InB$_{3}$N$_{4}$ (P$\bar{6}$m2, no. 187) was studied in rev-vdW-DF2, where its formation enthalpy equals 0.75 eV atom⁻¹.

1T-platinum(IV) selenide (with the lattice vectors of PtS$_{2}$) was studied in vdW-DF-C09 (remark: doubtful: it relaxed to a cell whose proportions differ from the given one's by over 8%), where its B$_{0}$ equals 186 GPa.

Sc2AsPO8 (I-4m2) (-1.5% biaxial strain in the (001) plane) was studied in PBEsol, where its reciprocal of the direction-averaged inverse hole effective mass equals 2.631 m0, its E$_{strain}$ equals 4.340 meV/atom and its avg. in-plane stress (+ = tension) equals -4.089 GPa.

Cu$_{3}$TeS$_{3}$Cl (R3m, no. 160) (+1.6% (0001) biaxial strain, out-of-plane dimension fixed) was studied in HSE06, where its calculated minimum direct energy gap equals 1.822 eV.

CuPt-ordered InGaSb2 (R3m) was studied in WC, where its V/N equals 32.2 Å³/atom.

Sc$_{5}$Cr$_{2}$C$_{7}$ (Cmmm, no. 65) was studied in PBE, where its cell length a equals 7.562 Å, its b-axis length equals 13.62 Å and its unit-cell parameter c equals 3.199 Å.

Within MACE-MPA-0 (machine-learned potential), Ru$_{2}$CoNi (R$\bar{3}$m, no. 166) (-1.2% equibiaxial strain in (11$\bar{2}$0)) is found to have an E$_{strain}$ of 5.254 meV/atom and an avg. in-plane stress (+ = tension) of -5.680 GPa.

Al$_{3}$PAs$_{2}$ (Imm2, no. 44) (+2% [100] uniaxial strain) was studied in PBE (remark: without LO-TO splitting), where its highest phonon wavenumber at q = 0 (without LO–TO splitting) equals 406 1/cm.

CuC5As3H4S (P21) (at 4 GPa) was studied in PBE+D3(BJ), where its density of states within about 0.4 eV of the Fermi energy equals 0.156 states/eV per atom.

Within PBEsol, NaCrTeS4 (P2/m) (-4.5% uniaxial strain along [010]) is found to have a net magnetization of 0.43 μB/atom.

Tl2AgInCl6 (P-3m1, No. 164) was studied in PBE, where its V/N equals 31.4 Å³/atom.

Within WC, ordered Si$_{0.5}$Ge$_{0.5}$ (Imm2, no. 44) is found to have a calculated minimum direct energy gap of 0.384 eV.

Within SevenNet-0 (machine-learned potential), Mg$_{3}$Na$_{2}$P$_{2}$S (P4/mmm, no. 123) (remark: without LO-TO splitting) is found to have a highest phonon wavenumber at q = 0 (without LO–TO splitting) of 378 1/cm.

Within PBEsol, ordered ZnS$_{0.5}$Se$_{0.5}$ (Pmn2$_{1}$, no. 31) (+1.6% (010) biaxial strain, out-of-plane dimension fixed) (remark: without LO-TO splitting) is found to have a highest phonon wavenumber at q = 0 (without LO–TO splitting) of 303 1/cm.

Within r2SCAN+D3(BJ)-ATM, K$_{3}$TaO$_{8}$ (I$\bar{4}$2m, no. 121) (-0.75% equibiaxial strain in (001)) (remark: doubtful) is found to have a reciprocal of the direction-averaged inverse hole effective mass of 3.699 m0.

Rb$_{3}$NaNi$_{2}$F$_{8}$ (P$\bar{3}$m1, no. 164) was studied in PBE+U, where its largest atomic spin magnetic moment equals 1.830 μB.

Within PBEsol, VNiSi (F$\bar{4}$3m, no. 216) is found to have an elastic modulus C$_{12}$ of 141.5 GPa, an elastic modulus C$_{44}$ of 92.70 GPa, a largest atomic spin magnetic moment of 0.742 μB, a polarization-averaged intraband plasma energy of 2.915 eV, a direction-averaged resistivity scaling figure of merit (ρ$_{0λ}$) of 10.00 10⁻¹⁶ Ω m² and a Voigt-Reuss-Hill Poisson ratio ν$_{VRH}$ of 0.310.

YAgO$_{2}$ (P$\bar{6}$m2, no. 187) (initial symmetry P3m1) was studied in MACE-MPA-0 (machine-learned potential), where its formation enthalpy equals -2.08 eV atom⁻¹.

CaLa$_{2}$TiO$_{6}$ (P2$_{1}$/c, no. 14) (+0.75% [010] uniaxial strain) was studied in PBEsol, where its longest La–X distance (X = first-shell neighbor) equals 2.949 Å and its average strain perpendicular to the loading direction equals -0.251 %.

Within TPSS, Ge5Se2Te3 (R-3m) (at 1.5 GPa) is found to have a calculated minimum direct energy gap of 0.337 eV.

Within PBE, MnCoAlSi (F$\bar{4}$3m, no. 216) (+1.5% [111] uniaxial strain) is found to have a wavenumber of the lowest-lying optical phonon at the Brillouin zone centre (negative if imaginary) of 222.5 1/cm.

Within rigid-ion Morse (force field), ZrTi$_{2}$O$_{6}$ (C222, no. 21) is found to have a V/N of 21.8 Å³/atom.

Within PBEsol, Zn$_{4}$S$_{2}$SeTe (Pmm2, no. 25) (-1% equibiaxial strain in (010)) (remark: doubtful) is found to have a reciprocal of the direction-averaged inverse hole effective mass of 0.275 m0.

Within PBEsol, ordered Hf$_{0.25}$Zr$_{0.75}$O$_{2}$ (Amm2, no. 38) (strained +1.8% in shear between [001] and [010]) is found to have an E$_{strain}$ of 0.364 meV/atom and a τ of 0.597 GPa.

Within PBEsol, TaWCN (Cm, no. 8) (under uniaxial strain of +4.5% in the [010] direction, other dimensions fixed) is found to have an average nearest-neighbor distance ⟨d$_{NN}$⟩ of 2.197 Å, a shortest W–X distance (X in the first shell) of 2.213 Å and a longest W–X distance (X = first-shell neighbor) of 2.260 Å.

Within PBEsol, SrMn$_{2}$As$_{2}$ (P$\bar{3}$m1, no. 164) (-2% equibiaxial strain in (0001)) (remark: not the ground state) is found to have a V/N of 19.2 Å³/atom.

Within PW91, CaRu$_{2}$PAs (I4mm, no. 107) is found to have a density of states within about 0.2 eV of the Fermi energy of 0.293 states/eV per atom.

Within PW91, KSrI$_{3}$ (P4/mbm, no. 127) is found to have a V/N of 49.6 Å³/atom.

Ca$_{2}$HfSnO$_{6}$ (Fm$\bar{3}$m, no. 225) (at 4.5 GPa) was studied in PBE, where its CBM effective mass equals 0.36 m0.

Within PBE+D3(BJ), WMoS$_{2}$Se$_{2}$ (P3m1, no. 156) (+1% equibiaxial strain in (0001)) is found to have a (0001) out-of-plane strain of -0.352 %.

Within vdW-DF-cx, LiYAgP$_{2}$ (Pmmm, no. 47) (+2% [010] uniaxial strain) is found to have a density of states within about 0.2 eV of the Fermi energy of 0.414 states/eV per atom, an E$_{strain}$ of 1.802 meV/atom and a uniaxial stress σ (positive in tension) of 2.140 GPa.

double perovskite MgPb$_{2}$TeO$_{6}$ (Fm$\bar{3}$m, no. 225) (-0.5% equibiaxial strain in (001)) was studied in PBE, where its V/N equals 13.1 Å³/atom. Experimentally, unstrained MgPb2TeO6 (Fm-3m) has a volume of 12.72 Å³/atom (diffraction).